Calculated properties

Task: estimate the mTASK result for K2NaP in F-43m.
Answer: calculated VBM–CBM gap 4.49 eV

Q: What does LAK give for Pt2CuIn in I4/mmm?
A: The calculated VBM–CBM gap is 0.00 eV.

Task: estimate the HSE06 result for Au4SnGe3As4 in P1.
Answer: calculated VBM–CBM gap 0.39 eV

Q: What does vdW-DF3-opt1 give for A15 Nb3Ir ((001) biaxial strain, ε = +0.5%)?
A: The calculated VBM–CBM gap is 0.00 eV.
In the lab, unstrained Nb3Ir (A15, Pm-3n) shows a band gap of 0 eV (a metal, no gap).

Task: estimate the HSE06 result for RbNaS in P4/nmm.
Answer: calculated VBM–CBM gap 3.38 eV

Q: What does HSE06 give for selenium in C2 (remark: doubtful: the result may owe much to the strain of another method's geometry)?
A: The calculated VBM–CBM gap is 1.06 eV.
When Se (grey selenium) is measured, the band gap is 1.8 eV (300 K).

Task: estimate the LDA result for Al2PAs in P-4m2 (-1.2% uniaxial strain along [001]).
Answer: calculated VBM–CBM gap 1.11 eV

Task: estimate the HSE06 result for chalcopyrite CuAlS2 in I-42d (+1.5% biaxial strain in the (110) plane).
Answer: calculated VBM–CBM gap 3.05 eV
Experimentally, unstrained CuAlS2 (I-42d) has a band gap of 3.49 eV (300 K, optical).